Calculated properties

Task: estimate the PBE result for Ag6AlBi (Pmm2, no. 25) (uniaxial strain ∥ [010]: +1.5%).
Answer: a-axis lattice constant 4.693 angstrom, b lattice parameter 6.626 angstrom, lattice parameter c 4.970 angstrom, theoretical density 9.487 g/cc, mean nearest-neighbour distance 2.876 angstrom and d_min(Al–first shell) 2.858 angstrom

Task: estimate the rev-vdW-DF2 result for GeSb4S4 (P-3m1).
Answer: average volume per atom 24.8 Å^3/atom

Task: estimate the PET-OMAD-S (machine-learned potential) result for TaC (P3m1, no. 156).
Answer: average volume per atom 13.8 Å^3/atom
In the lab, TaC (Fm-3m) shows a volume of 11.04 Å³/atom (diffraction).

Q: What does PBE give for La5Fe4Ni2Zn11 (Cmmm, no. 65)?
A: The largest atomic spin magnetic moment is 1.810 μB.

Task: estimate the PBEsol result for Sr2HfZrO6 (P4/mbm, no. 127).
Answer: average volume per atom 13.6 Å^3/atom

Q: What does PBE give for ZrSiO4 (P2_12_12, no. 18)?
A: The average volume per atom is 10.3 Å^3/atom.
Experimentally, ZrSiO4 (I41/amd) has a volume of 10.97 Å³/atom (diffraction).

Task: estimate the PBEsol result for Hg2Cd2O3Te (P4/mmm, no. 123).
Answer: average volume per atom 18.1 Å^3/atom

Task: estimate the PET-OMat-S (machine-learned potential) result for Nb4VC2N3 (Cm, no. 8) ((001) biaxial strain, ε = -3%).
Answer: average volume per atom 10.4 Å^3/atom